{"compound": "delta-WN", "space_group": "P-6m2", "method": "SevenNet-0 (machine-learned potential)", "E_form [eV atom⁻¹]": -0.2, "lab value": "formation enthalpy = -24.5 kJ/mol (δ, WC-type, 298 K)"}
{"compound": "WNbO4", "space_group": "Cmmm", "system": "(001) in-plane biaxial strain of +1.5%", "method": "PET-MAD-S 1.6 (machine-learned potential)", "remark": "without LO-TO splitting", "highest Γ-point phonon frequency [cm⁻¹]": 626}
{"compound": "magnesium dititanate", "space_group": "Cmc21", "method": "MACE-MPA-0 (machine-learned potential)", "cell volume per atom [Å3/atom]": 12, "lab value": "MgTi2O5 (Cmcm): volume = 11.37 Å³/atom (diffraction)"}
{"compound": "NbMoAs4", "space_group": "Cm", "method": "PET-MAD-S 1.6 (machine-learned potential)", "remark": "without LO-TO splitting", "highest Γ-point phonon frequency [cm⁻¹]": 279}
{"compound": "Ga8P3As5", "space_group": "P2", "system": "-2.25% uniaxial strain along [100]", "method": "GFN1-xTB (tight binding)", "cell volume per atom [Å3/atom]": 23}
{"compound": "GeBiSbS4", "system": "sheet", "method": "HSE06@PBE", "calculated lowest direct bandgap [eV]": 1.329}
{"compound": "ordered InTe0.5Se0.5", "system": "freestanding sheet, uniaxially strained in-plane by -1%, normal to a shortest lattice vector", "method": "DFT-PBEsol", "remark": "doubtful", "electron affinity [eV]": 4.1}
{"compound": "MgTi2S2Se2", "space_group": "C2/m", "method": "DFT-PBEsol", "cell volume per atom [Å3/atom]": 18}
{"compound": "PdZnP4", "space_group": "Pc", "system": "uniaxial strain ∥ [001]: -3%", "method": "DFT-PBE", "remark": "doubtful: the gap is so narrow that the bands may be inverted", "electron band mass [m_e]": 0.29}
{"compound": "Pb5Sb", "space_group": "R32", "method": "SevenNet-l3i5 (machine-learned potential)", "E_form [eV atom⁻¹]": 0.0}
{"compound": "Ge2BiAsTe5", "space_group": "P3m1", "system": "using the Ge2SbAsTe5 cell parameters", "method": "rev-vdW-DF2", "mean distance to the closest neighbouring atom [Å]": 2.962, "mean Bi-site bond distance (CN = 6) [Å]": 3.146}
{"compound": "Na5InGe2", "space_group": "P21/m", "system": "uniaxial strain ∥ [100]: -0.8%", "method": "DFT-PBEsol", "longest In–neighbour distance in the first coordination sphere [Å]": 2.541, "average strain perpendicular to the loading direction [%]": 0.185}
{"compound": "NbWS2Se2", "space_group": "P3m1", "system": "(0001) in-plane biaxial strain of -2.4%", "method": "PBE+D3(BJ)", "cell volume per atom [Å3/atom]": 18}
{"compound": "WMoS6", "space_group": "Amm2", "system": "+4.5% biaxial strain in the (001) plane", "method": "GFN1-xTB (tight binding)", "remark": "doubtful: it relaxed to a cell whose proportions differ from the given one's by over 8%", "cell volume per atom [Å3/atom]": 22}
{"compound": "VNiAg", "space_group": "Imm2", "method": "rSCAN", "electronic DOS g(E_F) [states/eV per atom]": 0.702, "mean magnitude of the group velocity on the Fermi surface [10⁵ m/s]": 3.299}
{"compound": "La2Sn2O7", "space_group": "Fd-3m", "system": "on the lattice of La2Pt2O7", "method": "DFT-PBE", "calculated VBM–CBM gap [eV]": 3.0, "lab value": "unstrained La2Sn2O7 (pyrochlore, Fd-3m): band gap = 4.5 eV"}